Hg₂Zn₃S₃Se₂ [Cm, no. 8] by Stillinger-Weber (force field) -> volume per atom 23 Å³ per atom
w-aluminum nitride, Ga-for-Al substitution, 1 out of 24 by SevenNet-l3i5 (machine-learned potential) -> substitution energy E_sub 1.9 eV
Ba₃In₂O₆ [I4/mmm, no. 139] by LDA -> computed widest band gap in the vicinity of the Fermi level 0.899 eV, computed energy gap between occupied and unoccupied states 0.899 eV; vs measured: band gap = 2.8 eV (tetragonal, powder)
Ge₂SiC [P4̄m2, no. 115] by GFN1-xTB (tight binding) -> D(E) averaged from about 0.4 eV below to about 0.4 eV above E_F 0.145 states/eV per atom
Ge2N2O [Cmc21], (010) surface, 11.6 Å film by PBEsol -> ionization potential (IP) 6.7 eV
(101̄0)-oriented Mg₅Au surface [R32, no. 155], t_film = 9.3 Å by r2SCAN (remark: doubtful) -> D(E) averaged from about 0.2 eV below to about 0.2 eV above E_F 0.374 states/eV per atom
CdI2-type platinum diselenide by SCAN (remark: doubtful: it includes the strain energy of another functional's geometry) -> ΔH_f -0.5 eV per atom
Co₂Ni₂Si₇Ge [Fmm2, no. 42], As-for-Si substitution (site 1 of 5), 1 out of 14 by LDA -> D(E) averaged from about 0.4 eV below to about 0.4 eV above E_F 0.239 states/eV per atom